Formula	Space group	Case	Functional	Remark	Result	experiment
wurtzite GaN	P63mc, No. 186	(0001) in-plane biaxial strain of +1.5%	LDA	-	volume 11.5 Å³/atom	unstrained GaN (P63mc): volume 11.52 Å³/atom (diffraction)
Ba5SnO6	-	nanosheet, constrained to the Pb5SnO6 lattice	r2SCAN	doubtful: the gap is so narrow that the bands may be inverted	hole mass (harmonic mean over directions) 2.744 m_e	-
Cr2SSe	P4mm	-	LDA	-	volume 16.7 Å³/atom	-
In2GaNAs2	P3m1	at 3 GPa	PBE	-	density of states within about 0.2 eV of the Fermi level 0.182 states/eV per atom	-
enargite Cu3AsS4	-	(001) in-plane biaxial strain of -0.5%	PBE	-	lattice constant a 7.446 Å; lattice constant b 6.464 Å; lattice constant c 6.219 Å; density 4.370 g/cm³; mean distance to the nearest neighbour 2.287 Å; shortest distance from Cu to its first shell of neighbours 2.287 Å	Cu3AsS4 (Pmn21): a = 7.426, b = 6.452, c = 6.163 Å (diffraction, on the paper's own axes); unstrained Cu3AsS4 (orthorhombic, Pmn21): density 4.37 g/cm³ (experimental)
orthorhombic SnO	Cmc21, No. 36	6 GPa	rev-vdW-DF2	-	mean electron mass 0.22 m_e	-
NbSb2O6	Pbca	-	LDA	doubtful: it includes the strain energy of another functional's geometry	energy of formation -2.07 eV/atom	-
monoclinic Y2ScGaAlN5	Cm, No. 8	-1.5% axial strain in the [100] direction	PBEsol	-	calculated smallest direct gap 1.460 eV	-
tetragonal Ta2W2Mo	I4mm, No. 107	(001) in-plane biaxial strain of +1%	BLYP	-	calculated band gap 0.00 eV	-
rhombohedral CuGaC2O6	R-3, No. 148	-	PBE	-	calculated smallest direct gap 0.664 eV	-
Re2SSeTe2	P3m1	-	rVV10	-	density of states within about 0.2 eV of the Fermi level 0.922 states/eV per atom	-
monoclinic ordered Sc0.625Al0.125In0.25N	P2, No. 3	(001) in-plane biaxial strain of -2.25%	PBEsol	-	hole mass (harmonic mean over directions) 0.525 m_e; mean in-plane stress, positive in tension -11.56 GPa	-
SbVS4	P-6m2	spins alternating (0001) planes	LDA	doubtful: it includes the strain energy of another functional's geometry	energy relative to the ferromagnetic start 0.73 meV per V atom	-
L10 NiCu	-	(100) in-plane biaxial strain of +3%	PBE	without LO-TO splitting	top optical phonon 245 cm-1	-
Ga2ScInN4	R3m	-	PBE	-	volume 11.0 Å³/atom	-
MnHgSe2	Cm	-	r2SCAN+rVV10	-	net moment 0.00 μB/atom	-
cubic perovskite CaTiO3	-	-	PBEsol	-	bulk modulus 189 GPa	CaTiO3 (orthorhombic perovskite, Pnma): bulk modulus 170.9 GPa (single crystal, single-crystal XRD equation of state)
hexagonal NbWS2Se2	P-6m2, No. 187	-	vdW-DF	-	density of states within about 0.2 eV of the Fermi level 0.495 states/eV per atom	-
hexagonal ZrTaAlC	P-6m2, No. 187	-	MACE-MPA-0 (machine-learned potential)	-	volume 15.7 Å³/atom	-
trigonal PtOS	P3m1, No. 156	-	vdW-DF	-	volume 15.7 Å³/atom	-
TaSnS2Se2	-	sheet	LDA	-	density of states within about 0.2 eV of the Fermi level 0.407 states/eV per atom	-
InAlS3	P63/mmc	+1% uniaxial strain along [11-20], other dimensions held	PBEsol	-	energy relative to the unstrained cell 0.707 meV/atom; uniaxial stress, positive in tension 1.179 GPa	-
tetragonal Sr2IrO4	I4/mmm, No. 139	1.5 GPa	LDA	-	volume 13.2 Å³/atom	Sr2IrO4 (I41/acd) at ambient pressure: volume 13.89 Å³/atom (diffraction)
rhombohedral ordered MnS0.5Se0.5	R-3m, No. 166	(0001)-plane biaxial strain: +4.5%, cell clamped out of plane	PBEsol	without LO-TO splitting	top optical phonon 220 cm-1	-
rhombohedral Li3AgH4	R-3m, No. 166	-	PBEsol	-	density 3.206 g/cm³; mean distance to the nearest neighbour 2.038 Å; lattice constant a 2.901 Å; lattice constant c 28.31 Å; mean distance from the H site to its first shell of neighbours 2.028 Å	-
TaNbN2	Pmm2	at 1.5 GPa	PBE	-	volume 10.8 Å³/atom	-
CdZnS2	R3m	-1.6% uniaxial strain along [0001]	PBEsol	-	mean electron mass 0.14 m_e	-
TiMo3N4	P2/m	-	r2SCAN	-	density 8.207 g/cm³; mean distance to the nearest neighbour 2.150 Å; lattice constant a 4.935 Å; lattice constant b 2.857 Å; lattice constant c 5.621 Å; β of the conventional cell 90.14 °	-
cubic double perovskite Ba2ZnWO6	-	-1.2% axial strain in the [110] direction	PBEsol	doubtful	hole mass (harmonic mean over directions) 0.785 m_e	-
trigonal CuGaO2	P3m1, No. 156	4 GPa	RPBE+D3	doubtful: the run may have ended in a false, metastable or unconverged electronic or spin state	largest spin moment on one atom 0.002 μB	-
hexagonal ordered WS0.5Se1.5	P-6m2, No. 187	-2% axial strain in the [11-20] direction	PBE+D3(BJ)	-	energy relative to the unstrained cell 5.119 meV/atom; uniaxial stress, positive in tension -4.376 GPa	-
hexagonal CdIn	P-6m2, No. 187	-	rev-vdW-DF2	-	volume 24.9 Å³/atom	-